First-principles data

Calculations on CdMgSe<sub>4</sub>Sn<sub>2</sub> (space group P2/m) with DFT-LDA yield a volume per atom of 23.9 Å3/atom.
With GGA-PBEsol, we obtain for Au<sub>2</sub>In<sub>6</sub>Sn (space group P-3m1) (ordering with P3m1 symmetry, 17% of pairs unlike) a volume per atom of 25.3 Å3/atom.
With PBE+U, we obtain for Li<sub>2</sub>NiF<sub>4</sub> (lithium tetrafluoronickelate(II)) (space group Imma) a volume per atom of 10.5 Å3/atom.
Calculations on cubic cadmium telluride with PBE+D3 yield a volume per atom of 35.3 Å3/atom. Experiment gives CdTe (F-43m) a volume of 34.01 Å³/atom (diffraction).
Calculations on wurtzite indium nitride ((0001) plane strained biaxially by +2.4%) with GFN1-xTB (tight binding) yield a volume per atom of 17.9 Å3/atom. Measurements on unstrained InN (P63mc) find a volume of 15.39 Å³/atom (diffraction).
With PBE+D3(BJ), we obtain for GeSe<sub>2</sub> (germanium diselenide) (space group Ibam) a volume per atom of 28.1 Å3/atom.
With r2SCAN meta-GGA, we obtain for GeSi7C8 (space group Pm) a volume per atom of 10.5 Å3/atom.
With LAK, we obtain for delta-AuSn (space group P6<sub>3</sub>/mmc) (-2% uniaxial deformation along [11-20]) a volume per atom of 24.9 Å3/atom. Measurements on unstrained AuSn (P63/mmc) find a volume of 22.35 Å³/atom (diffraction).
With GGA-PBEsol, we obtain for In2GaAlN4 (space group Cm) (-0.75% uniaxial strain along [100]) a volume per atom of 13.1 Å3/atom.
Calculations on HfN<sub>6</sub>Zr<sub>5</sub> (space group P-6m2) ((10-10) plane strained biaxially by -1%) with PET-OMat-S (machine-learned potential) yield a volume per atom of 11.9 Å3/atom.
With GGA-PBEsol, we obtain for GeHgNa<sub>2</sub>O<sub>4</sub> (space group Pmm2) (at p = 1.5 GPa) a volume per atom of 11.8 Å3/atom.
Calculations on Sn2S3Se (space group P3m1) (-0.75% biaxial strain in the (0001) plane) with PBE+D3(BJ) yield a volume per atom of 23.1 Å3/atom.